Computed values

Cu2FeSnSe4 (I-42m) by PBEsol -> atomic volume 22.3 Å^3/atom
orthorhombic ordered W0.25Mo0.75S2 (Pmm2, no. 25), biaxial ε_∥ = -1%, (010) plane by GFN1-xTB (tight binding) (remark: doubtful: it relaxed to a cell whose proportions differ from the given one's by over 8%) -> atomic volume 17.3 Å^3/atom
Cd2AsCl (P3m1), at 3 GPa by PBEsol -> atomic volume 24.7 Å^3/atom
trigonal Sn2Si4C3Ge3 (P3m1, no. 156) by PBEsol -> atomic volume 17.4 Å^3/atom
rhombohedral ZrSi3C2Ge2 (R3m, no. 160), pressure: 5 GPa by PBEsol -> atomic volume 14.3 Å^3/atom
Nb2WCN2 (P3m1) by SevenNet-0 (machine-learned potential) -> atomic volume 11.1 Å^3/atom
monoclinic ZrSi5C5Sn (Cm, no. 8) by MACE-MPA-0 (machine-learned potential) -> atomic volume 13.1 Å^3/atom
trigonal magnesium antimonide (P-3m1, no. 164), biaxial ε_∥ = -2.25%, (0001) plane by LDA -> atomic volume 24.3 Å^3/atom; vs observed: unstrained Mg3Sb2 (P-3m1): volume 26.18 Å³/atom (diffraction)
tetragonal InSc2N3 (I4/mmm, no. 139) by r2SCAN -> atomic volume 11.9 Å^3/atom
α-tungsten carbide, biaxial ε_∥ = -3%, (0001) plane by PBE -> atomic volume 10.0 Å^3/atom; vs observed: unstrained WC (P-6m2): volume 10.38 Å³/atom (300 K, diffraction)
orthorhombic Cs4HFBr2 (Cmmm, no. 65) by WC -> atomic volume 33.9 Å^3/atom
orthorhombic PbSnH8 (Amm2, no. 38) by LDA (remark: doubtful: it relaxed to a cell whose proportions differ from the given one's by over 8%) -> atomic volume 10.3 Å^3/atom
tetragonal LaPd2Ge2 (I4/mmm, no. 139), uniaxially strained by -1.5% along [001] by SevenNet-l3i5 (machine-learned potential) -> atomic volume 19.8 Å^3/atom
trigonal CSi5 (P3m1, no. 156), pressure: 3 GPa by PBEsol -> atomic volume 16.1 Å^3/atom
tetragonal HfNbO4 (P-4m2, no. 115) by MACE-MPA-0 (machine-learned potential) -> atomic volume 11.1 Å^3/atom
cubic LaCu (Pm-3m, no. 221) by PBEsol -> atomic volume 23.1 Å^3/atom
orthorhombic FeCoPt2 (Cmmm, no. 65) by EAM (force field) -> atomic volume 12.8 Å^3/atom
monoclinic ordered PtS0.75Se0.75Te0.5 (Pm, no. 6), uniaxially strained by +1.6% along [010] by PET-OMat-S (machine-learned potential) (remark: doubtful: it relaxed to a cell whose proportions differ from the given one's by over 8%) -> atomic volume 23.9 Å^3/atom
rhombohedral Mo6Al7 (R-3m, no. 166), uniaxially strained by +1.6% along [11-20] by SevenNet-0 (machine-learned potential) -> atomic volume 15.3 Å^3/atom
tetragonal ZnFeSe2 (P-4m2, no. 115), uniaxially strained by +1% along [001] by rev-vdW-DF2 -> atomic volume 21.3 Å^3/atom
alpha-CsCl (Pm-3m) by PET-MAD-S 1.6 (machine-learned potential) -> atomic volume 35.5 Å^3/atom; vs observed: volume 34.84 Å³/atom (diffraction)
tetragonal CsKHCl (P4mm, no. 99) by SevenNet-l3i5 (machine-learned potential) -> atomic volume 34.1 Å^3/atom
rhombohedral ordered GaTe0.25Se0.5S0.25 (R3m, no. 160), biaxial ε_∥ = +4.5%, (0001) plane by PET-OMAD-S+D3(BJ) (machine-learned potential) -> atomic volume 24.7 Å^3/atom
tetragonal aluminum antimonide (P4/mmm, no. 123) by MACE-MPA-0 (machine-learned potential) -> atomic volume 22.3 Å^3/atom; vs observed: AlSb (F-43m): volume 28.86 Å³/atom (diffraction)